At the DFT (PBEsol) level, tetragonal germanium dioxide (external pressure of 3 GPa) shows a lattice constant a of 4.406 Å, a c lattice constant of 2.880 Å, a calculated density of 6.215 g/cm3, a nearest-neighbor distance averaged over all atoms of 1.881 Å, a shortest center-to-vertex distance in the Ge coordination polyhedron of 1.881 Å and a longest Ge–neighbour distance in the first coordination sphere of 1.906 Å. Experiment gives GeO2 (P42/mnm) at ambient pressure a = 4.396 Å (298 K, X-ray powder diffraction). Experiment gives GeO2 (tetragonal, P42/mnm) at ambient pressure a density of 6.239 g/cm³ (298 K).